TaMoSTe3 (space group P3m1), -3.6% uniaxial strain along [1-100]; rev-vdW-DF2; lattice constant a: 3.425 Å; cell parameter along the c axis: 13.68 Å; crystallographic density Dx: 8.077 g/cm^3; mean NN distance: 2.632 Å; minimum distance from S to its nearest neighbors: 2.445 Å; first-shell S bond distance (max.): 2.487 Å
GaInSb2 (space group P3m1); DFT-r2SCAN; bulk elastic modulus: 47 GPa
AuInO3 (space group C2/c), -3% biaxial strain in the (010) plane; DFT-PBE; strain perpendicular to the (010) plane: 1.377 %
xenotime-type scandium phosphate; DFT-r2SCAN; frequency of the lowest Γ-point optical mode (negative values denote imaginary frequencies): 123.8 1/cm
ordered Ga0.5Sc0.5N (space group C2/m); DFT-PBEsol; calculated energy gap: 1.14 eV
L12 Ni3Au; EAM (force field); VRH shear modulus G: 49.67 GPa; Young's modulus E in the Hill approximation: 133.8 GPa; second-order elastic constant C11: 182.9 GPa; second-order elastic constant C12: 127.2 GPa; second-order elastic constant C44: 73.12 GPa; polycrystalline Poisson's ratio ν (Hill average): 0.347
FeCoC2O6 (space group R-3); DFT-PBE; total magnetic moment per atom: 0.70 μB per atom
VNbS4 (space group P-6m2), -1.2% biaxial strain in the (0001) plane; DFT (LDA); total magnetic moment per atom: 0.07 μB per atom
InBiSe (space group P3m1), +0.8% biaxial strain in the (0001) plane; PBE+D3(BJ); lattice constant a: 4.130 Å; cell parameter along the c axis: 22.52 Å; crystallographic density Dx: 8.045 g/cm^3; mean NN distance: 2.976 Å; minimum distance from In to its nearest neighbors: 2.829 Å; first-shell In bond distance (max.): 3.169 Å
Cs2CdHgH6 (space group Fm-3m); PET-MAD-S 1.6 (machine-learned potential); ΔEf: 0.01 eV atom⁻¹
ordered Ge0.5Si2.5N4 (space group I-4), biaxially strained by +3% in the (001) plane, cell otherwise fixed; GLLB-SC; calculated lowest direct band-gap energy E_dir: 5.202 eV
AlAsO4 (aluminum arsenate) (space group I-4); DFT (LDA); cell volume per atom: 15.2 Å³ per atom [lab value: AlAsO4 (P3121): volume 13.61 Å³/atom (173 K, diffraction)]
LaCrGe3 (space group P63/mmc); DFT-PBE; calculated energy gap: 0.00 eV [lab value: band gap 0 eV (hexagonal, metallic, no gap)]
Sr3Hf2ZrO9 (space group P4/mmm); HSE06@PBE; calculated energy gap: 5.38 eV
Al4As3P (space group P-43m); DFT-PBEsol; frequency of the lowest Γ-point optical mode (negative values denote imaginary frequencies): 91.41 1/cm
Sn2GeC (space group Pmm2); DFT-PBE; cell volume per atom: 22.0 Å³ per atom